Computed values

FePI (space group Pmn21), on the lattice of FeAsI by DFT-r2SCAN (remark: without LO-TO splitting) -> top zone-centre optical mode 359 cm-1
Hg6S3Te2Se (space group P31m) by Stillinger-Weber (force field) (remark: without LO-TO splitting) -> top zone-centre optical mode 332 cm-1
Ga₃PAs₂ (space group No. 44) by PET-OMAD-S (machine-learned potential) (remark: without LO-TO splitting) -> top zone-centre optical mode 351 cm-1
rutile SnO2 (space group P42/mnm), at 12 GPa by rigid-ion Morse (force field) (remark: without LO-TO splitting) -> top zone-centre optical mode 926 cm-1; vs experimental value: SnO2 (rutile, P42/mnm) at ambient pressure: highest zone-centre phonon 782 cm⁻¹ (single crystal, B2g, Raman active)
Ba2Hf7S16 (space group R-3) by SevenNet-l3i5+D3(BJ) (machine-learned potential) (remark: without LO-TO splitting) -> top zone-centre optical mode 393 cm-1
GaAl3N4 (space group P-43m) by DFT-PBEsol (remark: without LO-TO splitting) -> top zone-centre optical mode 703 cm-1
La₂MnAlO₆ (space group No. 123) by MACE-MPA-0 (machine-learned potential) (remark: without LO-TO splitting) -> top zone-centre optical mode 581 cm-1
PrBC (space group I4mm) by PET-OMat-S (machine-learned potential) (remark: without LO-TO splitting) -> top zone-centre optical mode 1430 cm-1
HfH₂ (space group No. 225), at the lattice parameters of TiH₂ by DFT-PBE (remark: without LO-TO splitting) -> top zone-centre optical mode 1577 cm-1
2H-SnS₂, uniaxially strained by -3% along [11-20], zero transverse strain by PBE+D3(BJ) (remark: without LO-TO splitting) -> top zone-centre optical mode 343 cm-1; vs experimental value: unstrained SnS2 (P-3m1): highest zone-centre phonon 339 cm⁻¹ (single crystal, room-temperature far-infrared reflectivity)
CsKPdF₆ (space group No. 216) by DFT-PBE (remark: doubtful; without LO-TO splitting) -> top zone-centre optical mode 561 cm-1
dhcp Co by PET-OMat-S (machine-learned potential) (remark: without LO-TO splitting) -> top zone-centre optical mode 258 cm-1